Calculated properties

[HSE06] (11-20)-oriented Ba2H3I surface [P-3m1], thickness t = 8.9 Å: computed smallest direct gap = 3.503 eV
[HSE06] Ba8Ga3FeSe4 [Cm]: largest spin moment on one atom = 3.135 μB
[HSE06] Sr4Te3 [R-3m], neutral Sr monovacancy (6-fold site), 28-atom host supercell (remark: doubtful): net spin moment of the cell = 2 μB
[BEEF-vdW] (100)-oriented CaYSe2F surface [P4/nmm], thickness t = 7.9 Å: ionization energy = 5.15 eV
[r²SCAN] Mg3AuZn8 [R3m], Ga-on-Zn substitution (site 2 of 4), Ga doping level: 3.12%: lattice constant a = 5.104 Å, lattice constant c = 24.99 Å, mean distance from the doped site to its 6 nearest neighbours = 2.583 Å, change in volume per atom = 0.322 %
[HSE06] Mo2P3 [P-6m2], neutral P vacancy (4-fold site), 35-atom cell, P-rich (remark: doubtful: it includes the strain energy of another functional's geometry): formation energy = 3.63 eV
[PBEsol] Sb2Se2Te [R-3m], V substituting for Sb, 1 in 14 (remark: doubtful: it includes the strain energy of another functional's geometry): substitution energy = -0.41 eV
[LDA] (101)-oriented V8Cr surface [I4/mmm], thickness t = 11.1 Å: density of states within about 0.2 eV of the Fermi level = 1.430 states/eV per atom
[mBEEF] HfNb2N [P4/nmm], (100) surface, 6.5 Å film: work function = 3.59 eV
[MS0] YPt2B2C [I4/mmm]: density of states within about 0.4 eV of the Fermi level = 0.289 states/eV per atom
[HSE06] wolframite-type ScTaO4, Ga-on-Ta substitution, 1/4 substitution: computed widest gap near the Fermi level = 3.337 eV, computed gap between filled and empty levels = 1.888 eV, net spin moment of the cell = 2 μB, largest spin moment on one atom = 0.818 μB
[optB86b-vdW] IrSnSe [P21/c], (100) surface, 11.8 Å film: electron affinity = 4.23 eV
[r²SCAN] BaMnWO6 [P312]: hole mass (harmonic mean over directions) = 1.933 m_e, largest spin moment on one atom = 2.652 μB
[r²SCAN] (11-20)-oriented Sn2Ge3Se2Te3 surface [R3m], thickness t = 8.3 Å: electron affinity = 4.03 eV
[PBEsol+DMFT] FePt3 [P4/mmm]: largest lasting moment of a d shell in the paramagnet = 2.875 μB, largest instantaneous moment of a d shell = 3.022 μB
[MS-PBEl] HgGeTe [P3m1], Ga-on-Hg substitution, Ga doping level: 11.1%: density of states within about 0.4 eV of the Fermi level = 0.293 states/eV per atom
[rev-vdW-DF2] oP10-FeB4, Ni-on-Fe substitution, 1/8 substitution (remark: doubtful: it includes the strain energy of another functional's geometry): substitution energy = 1.52 eV
[r²SCAN] Ti2Ni2Al [P4/mbm], Co-on-Ni substitution, 1/12 substitution: substitution energy = 0.37 eV
[MACE-MPA-0 (machine-learned potential)] MgZnO2 [Pna21], (100) surface, 14.1 Å film: surface energy = 1.10 J/m2
[r²SCAN] Ba2LaAcO4I2 [Amm2]: mean distance from La to its 4 nearest neighbours = 2.330 Å
[SevenNet-0 (machine-learned potential)] Cd2Zn2S3Se [R3m]: shear modulus (Hill average) = 19.12 GPa, Young's modulus (Hill average) = 51.63 GPa, elastic constant C11 = 87.45 GPa, elastic constant C12 = 43.76 GPa, elastic constant C13 = 38.68 GPa, elastic constant C33 = 100.3 GPa
[HSE06] (100)-oriented Zr2AuAl2 surface [P4/mbm], thickness t = 19.7 Å: density of states within about 0.2 eV of the Fermi level = 0.286 states/eV per atom
[PBEsol] α-GeTe, Pb-on-Ge substitution, 1/27 substitution: substitution energy = -0.28 eV
[HSE06] Zr4AlC3 [P63/mmc], neutral native C interstitial, 48-atom cell, chemical potentials of the pure elements (remark: doubtful: it includes the strain energy of another functional's geometry): formation energy = 0.62 eV
[PBEsol] (11-20)-oriented MgTiN2 surface [R-3m], thickness t = 10.5 Å: ionization energy = 4.11 eV
[HSE06] hexagonal MoP: density of states within about 0.4 eV of the Fermi level = 0.312 states/eV per atom
[HSE06] Ag8Zn2Ga, (001) surface slab, thickness ≈ 12 Å, indices referred to the ordered cell: work function = 4.05 eV
[r2SCAN+D3(BJ)] (0001)-oriented Au2Zn3 surface [P-3m1], thickness t = 10.6 Å (remark: doubtful): density of states within about 0.2 eV of the Fermi level = 0.291 states/eV per atom
[r²SCAN] Mn4Ga4AlIn3 [Imm2] (remark: not the ground state): computed band gap = 0.00 eV
[HSE12s] CsCo2Se2 [I4/mmm]: largest spin moment on one atom = 2.365 μB; vs observed: ordered moment = 0.772 μB (single crystal, for Co, 10 K, single-crystal neutron diffraction)
[r2SCAN-L] Ca2GaBi4 [I4/mmm] (remark: doubtful): density of states within about 0.4 eV of the Fermi level = 0.423 states/eV per atom
[r²SCAN] La2Pt2Ge3 [P21/m], As-on-Ge substitution (3-fold site), 1/12 substitution: density of states within about 0.4 eV of the Fermi level = 0.387 states/eV per atom